{"formula": "Ta3TiN2", "sg": "P3m1", "xc": "optPBE-vdW", "volume [Å³ per atom]": 13.4}
{"formula": "Ba2ZnF6", "sg": "P-3m1", "xc": "SevenNet-0 (machine-learned potential)", "volume [Å³ per atom]": 15.3}
{"formula": "PtI2Br2", "sg": "P2/m", "xc": "HSE06+D3(BJ)", "volume [Å³ per atom]": 28.0}
{"formula": "Hf3GeO8", "sg": "Pmmm", "xc": "MS1", "volume [Å³ per atom]": 11.8}
{"formula": "ScAgCuCd", "sg": "F-43m", "xc": "r2SCAN+rVV10", "volume [Å³ per atom]": 17.2}
{"formula": "CsYZnSe3", "sg": "Cmcm", "xc": "PBEsol", "volume [Å³ per atom]": 29.2, "lab value": "volume = 29.82 Å³/atom (153 K, diffraction)"}
{"formula": "TaCuGe2", "sg": "P4/mmm", "xc": "MS1", "volume [Å³ per atom]": 14.9}
{"formula": "HgMg3S2Se2", "sg": "Pmm2", "xc": "r2SCAN", "volume [Å³ per atom]": 25.2}
{"formula": "RuCoNiAl3", "sg": "P3m1", "xc": "PBEsol", "volume [Å³ per atom]": 12.1}
{"formula": "Ge6SiO8", "sg": "F-43m", "xc": "optB86b-vdW+U", "volume [Å³ per atom]": 16.2}
{"formula": "Ac4N2O2BrCl", "sg": "C222", "xc": "SevenNet-0 (machine-learned potential)", "volume [Å³ per atom]": 24.5}
{"formula": "VWP2", "sg": "Imm2", "xc": "r2SCAN", "volume [Å³ per atom]": 13.8}